DFT results

| crystal | space group | system | theory | remark | result | experiment |
|---|---|---|---|---|---|---|
| TlPbI₃ | I4/mcm | - | LDA | without LO-TO splitting | maximum zone-center phonon frequency (no LO-TO splitting) 130 cm^-1 | - |
| CaSnTe₂ | P4/mmm | -4.5% biaxial strain in the (001) plane | PET-OMat-S (machine-learned potential) | - | strain-induced change in total energy 50.29 meV per atom; mean in-plane normal stress in the tension-positive convention -6.109 GPa | - |
| CaBeSi | F4̄3m | - | PBEsol | - | mean atomic volume 19.9 Å3/atom | - |
| Ta2Hf5 | I4/mmm | - | LAK | - | calculated band gap 0.00 eV | - |
| wurtzite CdS | - | -1.5% uniaxial strain along [1-100] | PBEsol | - | mean atomic volume 24.5 Å3/atom | unstrained CdS (P63mc): volume = 25.12 Å³/atom (diffraction) |
| LuVN₂ | P6₃/mmc | - | HSE06 | without LO-TO splitting | maximum zone-center phonon frequency (no LO-TO splitting) 738 cm^-1 | - |
| W₂Mo₂Te₃S₃Se₂ | Pm | - | optB88-vdW | - | harmonic mean of the directional hole effective masses 1.190 m_e | - |
| ScIn₂S₄ | Imma | - | r2SCAN+SOC | - | calculated band gap 0.00 eV | - |